[DFT-PBEsol] ZnSr₂N₂ (I4/mmm, #139): single-crystal elastic constant C33 = 184.0 GPa, single-crystal elastic constant C44 = 22.40 GPa, ν (Hill average) = 0.280, speed of sound (longitudinal, polycrystalline) = 5.056 km/s, shear sound speed (polycrystalline) = 2.794 km/s, elastic-constant Debye temperature TD = 350.6 K
[DFT-PBEsol] BaHI (P4/nmm): single-crystal elastic constant C33 = 36.30 GPa, single-crystal elastic constant C44 = 18.87 GPa, ν (Hill average) = 0.255, speed of sound (longitudinal, polycrystalline) = 3.125 km/s, shear sound speed (polycrystalline) = 1.792 km/s, elastic-constant Debye temperature TD = 196.7 K
[DFT-PBEsol] delafossite copper gallium oxide (R-3m, #166), at 15 GPa: single-crystal elastic constant C33 = 644.3 GPa, single-crystal elastic constant C44 = 18.54 GPa, ν (Hill average) = 0.381
[DFT-PBEsol] AlB2-type zirconium diboride (P6/mmm, #191): single-crystal elastic constant C33 = 453.6 GPa, single-crystal elastic constant C44 = 266.2 GPa, ν (Hill average) = 0.134, speed of sound (longitudinal, polycrystalline) = 9.632 km/s, shear sound speed (polycrystalline) = 6.262 km/s, elastic-constant Debye temperature TD = 946.1 K [measured: C33 = 436 GPa (single crystal, 300 K, rectangular parallelepiped resonance), C44 = 247.5 GPa (single crystal, 300 K), Poisson's ratio = 0.11 (polycrystal), Debye temperature = 585 K]